{"formula": "bixbyite Y₂O₃", "experiment": "longitudinal speed of sound 6.66 km/s (cubic, polycrystal, 298 K, resonance), transverse speed of sound 3.712 km/s (polycrystal, 99.7% dense, ultrasonic), Debye temperature 465 K (cubic, single crystal)", "xc": "SCAN", "longitudinal sound velocity [km s⁻¹]": 6.89, "transverse speed of sound [km s⁻¹]": 3.66, "Debye temperature θ_D [K]": 494}
{"formula": "CaMn₂O₄ marokite", "xc": "optB86b-vdW", "longitudinal sound velocity [km s⁻¹]": 6.71, "transverse speed of sound [km s⁻¹]": 3.89, "Debye temperature θ_D [K]": 578}